Compound & Space group & System & experiment & Theory & Result \\
\hline
Pt$_{2}$HfGe$_{2}$ & No. 139 & - & - & MS2 & density of states within about 0.2 eV of the Fermi level 0.443 states/eV per atom \\
Ti4RuAu & P4/mmm & +3.6% uniaxial strain along [001] & - & PBEsol & density of states within about 0.2 eV of the Fermi level 0.588 states/eV per atom; uniaxial stress, positive in tension 4.244 GPa \\
Zr$_{2}$IrNi$_{3}$ & No. 166 & - & - & N12 & density of states within about 0.2 eV of the Fermi level 0.925 states/eV per atom \\
Re$_{3}$Ir & No. 221 & (001)-plane biaxial strain: -2% & - & PBEsol & density of states within about 0.2 eV of the Fermi level 0.721 states/eV per atom; mean Fermi velocity 5.600 10⁵ m/s; energy relative to the unstrained cell 23.44 meV/atom; mean in-plane stress, positive in tension -13.29 GPa \\
MoCu & No. 51 & - & - & OFR2 & density of states within about 0.2 eV of the Fermi level 0.718 states/eV per atom; mean Fermi velocity 3.818 10⁵ m/s \\
CaSn2Bi2 & R-3m & - & - & r²SCAN+SOC & density of states within about 0.2 eV of the Fermi level 0.101 states/eV per atom \\
TaVPd & No. 99 & - & - & LDA & density of states within about 0.2 eV of the Fermi level 0.915 states/eV per atom \\
NiGe3S2Te2 & R-3m & - & - & PBEsol & density of states within about 0.2 eV of the Fermi level 0.500 states/eV per atom \\
Ti$_{3}$MoCoAl$_{5}$ & No. 99 & - & - & N12 & density of states within about 0.2 eV of the Fermi level 0.802 states/eV per atom \\
ordered Sb$_{2}$Se$_{0.5}$Te$_{2.5}$ & No. 44 & at 1.5 GPa & - & HSE06 & density of states within about 0.2 eV of the Fermi level 0.553 states/eV per atom \\
tetrataenite (FeNi) & - & - & FeNi (alloy, Fm-3m): ordered moment = 2.6 μB (for Fe, neutron diffuse scattering) & PBEsol & density of states within about 0.2 eV of the Fermi level 0.631 states/eV per atom; mean Fermi velocity 4.481 10⁵ m/s; spin polarisation near the Fermi level -34.10 %; largest spin moment on one atom 2.560 μB \\
V$_{2}$Cr$_{3}$ & No. 139 & (001)-plane biaxial strain: -3% & - & r2SCAN & density of states within about 0.2 eV of the Fermi level 0.619 states/eV per atom; energy relative to the unstrained cell 35.88 meV/atom; mean in-plane stress, positive in tension -16.38 GPa \\
RuNiCu & No. 44 & uniaxially strained by +1.6% along [010] & - & TPSS & density of states within about 0.2 eV of the Fermi level 1.505 states/eV per atom; mean Fermi velocity 2.054 10⁵ m/s \\
La$_{2}$TiZnAs$_{2}$O$_{2}$ & No. 115 & uniaxially strained by -0.75% along [100] & - & r²SCAN-L & density of states within about 0.2 eV of the Fermi level 0.529 states/eV per atom \\
YbGa2P2 & P-3m1 & - & - & LDA & density of states within about 0.2 eV of the Fermi level 0.266 states/eV per atom \\
AgIn$_{3}$Sb$_{3}$ & No. 107 & at 6 GPa & - & PBEsol & density of states within about 0.2 eV of the Fermi level 0.490 states/eV per atom \\
V$_{2}$Ga & No. 63 & - & - & LDA & density of states within about 0.2 eV of the Fermi level 0.746 states/eV per atom; shear modulus (Hill average) 86.29 GPa; Young's modulus (Hill average) 224.6 GPa; Poisson's ratio (Hill average) 0.301; longitudinal speed of sound in a polycrystal 6.422 km/s; transverse speed of sound in a polycrystal 3.425 km/s \\
Ta$_{3}$Nb$_{2}$Ru$_{3}$ & No. 65 & - & - & r²SCAN-L & density of states within about 0.2 eV of the Fermi level 0.695 states/eV per atom \\
Mg$_{2}$Ni$_{2}$Al & No. 71 & - & - & PBEsol & density of states within about 0.2 eV of the Fermi level 0.443 states/eV per atom \\
Fe6BGe2 & P-62m & - & - & LDA & density of states within about 0.2 eV of the Fermi level 0.743 states/eV per atom; spin polarisation near the Fermi level -36.81 %; largest spin moment on one atom 2.107 μB \\
LiAg$_{4}$Zn$_{4}$ & No. 139 & - & - & HISS & density of states within about 0.2 eV of the Fermi level 0.216 states/eV per atom \\
Cd$_{3}$SiO & No. 74 & lattice fixed to that of Ca$_{3}$SiO & - & r2SCAN & density of states within about 0.2 eV of the Fermi level 0.168 states/eV per atom \\
Hf$_{5}$Ir & No. 12 & - & - & r²SCAN+D3(BJ)-ATM+SOC & density of states within about 0.2 eV of the Fermi level 1.013 states/eV per atom \\
Gd$_{2}$B$_{3}$C$_{2}$ & No. 65 & uniaxially strained by +0.75% along [001] & - & PBEsol & density of states within about 0.2 eV of the Fermi level 0.326 states/eV per atom; spin polarisation near the Fermi level -6.34 %; largest spin moment on one atom 6.930 μB; energy relative to the unstrained cell 0.402 meV/atom; uniaxial stress, positive in tension 1.514 GPa \\